With r2SCAN, we obtain for Sc4SbSeBr4 [P-3m1] a bulk modulus K of 21 GPa.

Calculations on the iron cobalt aluminum boride Fe2Co7Al2B8 [I-4m2] with r2SCAN yield an E_form of -0.29 eV per atom.

Experiment gives Bi2S3 (bismuthinite, stibnite type, Pnma) a density of 6.8081 g/cm³ (299 K, X-ray diffraction). Calculations on Bi2S3 [P21/m] with r2SCAN+D4 yield a D_calc of 6.02 g cm⁻³ and a formation energy with respect to competing phases of 34 meV/atom.

Experimentally, MgCd (Pmma) has a volume of 21.31 Å³/atom (diffraction). Calculations on MgCd intermetallic [Cmmm] with r2SCAN yield an average volume per atom of 20.9 Å^3/atom.

With PBEsol+U, we obtain for beta-sodium ferrite an εs of 7.8.

Calculations on a scandium tribromide(0001) slab [R-3] with r2SCAN+rVV10 yield an E_vac − E_VBM of 7.55 eV.

Calculations on the cesium iron fluoride CsFeF6 [R-3] with r2SCAN+U (remark: the magnetic order is undecided) yield a net spin moment of 0.00 Bohr magnetons per atom.

With r2SCAN+rVV10, we obtain for a MoTeSe(1 0 -2) slab [Pm] (remark: may be polar) a surface energy σ of 0.78 J/m^2.

Calculations on the silver mercury gallium telluride AgHg2GaTe4 [I-42m] with HSE06+D3 yield an average volume per atom of 31.3 Å^3/atom.

With r2SCAN, we obtain for a FeSbTe(1 0 0) slab [P21/c] an E_vac − EF of 4.69 eV.

With HSEsol, we obtain for InGaTeSe [P63mc] a computed minimum direct energy gap of 1.26 eV, a D_calc of 5.42 g cm⁻³ and a formation energy with respect to competing phases of 34 meV/atom.

With r2SCAN, we obtain for the lanthanum palladium oxide La2PdO4 [Cmce] (spin-paired calculation) a computed minimum direct energy gap of 0.40 eV.

Calculations on zinc diarsenide [P41212] (temperature: 600, bands: hse06, carriers: electrons, doping: 19) with strained cells' levels (r2SCAN, without spin-orbit coupling) yield an electron DP constant of 1.9 eV.

Calculations on YHfONTe [P-3m1] with HSE06 yield a computed energy gap of 0.46 eV.

Calculations on Li3TlF6 [Pna21] (gap: G0W0) with G₀W₀@r2SCAN yield a computed lowest direct QP bandgap (G0W0, before subtracting the exciton binding energy) of 7.10 eV.

Calculations on the (0 1 0) face of titanium tin oxide Ti3SnO7 [P21/m] with r2SCAN yield a surface energy σ of 0.65 J/m^2.

Calculations on the (110) surface of LuHfAu4 [P4/mmm] with r2SCAN yield a surface energy σ of 1.23 J/m^2.

With G₀W₀@r2SCAN, we obtain for 3R-niobium disulphide an inelastic mean free path (IMFP) of 5 eV electrons from G₀W₀ of 0.4 nm, a G0W0 hole lifetime at 2 eV of 3.1 fs and a G0W0 hole inelastic mean free path at 2 eV of 1.0 nm.

Calculations on the silver chromium oxide Ag3Cr7O12 [P63/mcm] (carriers: holes) with HSE06 with spin-orbit coupling where it matters, averaged at 300 K, over all directions (remark: without spin-orbit coupling) yield a direction-averaged hole mass from HSE06 of 8.80 m_e.

With optB86b-vdW, we obtain for PoSe3 [P-3m1] a D_calc of 6.75 g cm⁻³.

With r2SCAN, we obtain for Ti2Fe2Ir2ZnSi [R-3m] an average volume per atom of 12.8 Å^3/atom.

With self-consistent phonons (a learned potential corrected by r2SCAN+U, on DFT's structure as the potential relaxed it when warm), we obtain for the potassium niobium tungsten oxide KNbWO6 [P2] a SCPH dynamic stabilisation temperature (r2SCAN+U-corrected ML potential) of 0.0 K, a SCPH anharmonicity parameter σ at T = 600 K with an r2SCAN+U-corrected interatomic potential and no zero-point fluctuations of 0.32, a SCPH static frequency of the lowest cell-doubling mode at 600 K with a machine-learned potential corrected to r2SCAN+U of 52 1/cm, a static ω(Γ) of the lowest optical branch (SCPH, 600 K, r2SCAN+U-corrected MLIP) of 70 1/cm, a static phonon frequency ω of the lowest-lying q = 0 optical mode, if polar, calculated by SCPH at 600 K with a potential corrected to the r2SCAN+U level of 70 1/cm and a static frequency of the softest supercell mode at 600 K from SCPH with a machine-learned potential corrected to r2SCAN+U of 52 1/cm.

Calculations on Na2AgPS4 [I-4] with r2SCAN yield an E_form of -0.78 eV per atom.

With optB86b-vdW, we obtain for YSbTe4 [Pm] an E_form of -0.64 eV per atom.

Calculations on the manganese iron boride MnFeB [C2/m] with r2SCAN yield a G of 135 GPa and a Young's modulus of 324 GPa.

With r2SCAN, we obtain for tantalum dioxybromide [P4/mmm] a r2SCAN high-frequency relative permittivity of 4.32.

Calculations on CsCl-type NiGa with r2SCAN, from the Fermi surface yield an average plasma frequency of 7.42 eV.

Calculations on sodium bismuth sulfide [C2/c] with r2SCAN yield an εs of 38.7.

Calculations on the mercury cadmium zinc telluride Hg2CdZnTe4 [P-42m] (temperature: 300) with r2SCAN+rVV10 yield a κL along c at 300 K (r2SCAN-BTE) of 0.65 W m-1 K-1.

With r2SCAN, we obtain for the magnesium copper phosphide MgCu4P2 [P42/mnm] an E_form of -0.27 eV per atom.

With r2SCAN+rVV10, we obtain for Cs3KNa2Y2(O2)F10 [Immm] a net spin moment of 0.00 Bohr magnetons per atom.

With r2SCAN, we obtain for Ga5Sb4P [I-4] a G of 38 GPa and a Young's modulus of 95 GPa.